Calculated properties

According to r²SCAN+rVV10, trigonal K6NaAs7F42 [P-3] has an average volume per atom of 16.3 A^3/atom. According to DFT (r2SCAN), monoclinic Ta2Na2O5F2 [P2_1] has an average volume per atom of 12.7 A^3/atom. According to DFT (r2SCAN), SrPtCd [Pnma] has an average volume per atom of 24.3 A^3/atom. When SrPtCd (Pnma) is measured, the volume is 24.41 Å³/atom (298 K, diffraction). At the hybrid DFT (HSE06) level, cubic copper zinc phosphide CuZnP [F-43m] shows an average volume per atom of 15.3 A^3/atom. At the r²SCAN+rVV10 level, Cu3SeS2 [Cmcm] shows an average volume per atom of 17.6 A^3/atom. At the DFT (r2SCAN) level, K4Au2O [I4/mmm] shows an average volume per atom of 32.0 A^3/atom. According to r²SCAN+rVV10, monoclinic ZnNa2SiSe4 [Pc] has an average volume per atom of 24.5 A^3/atom. At the rev-vdW-DF2 level, trigonal Sc2NCl2 [P-3m1] shows an average volume per atom of 17.0 A^3/atom.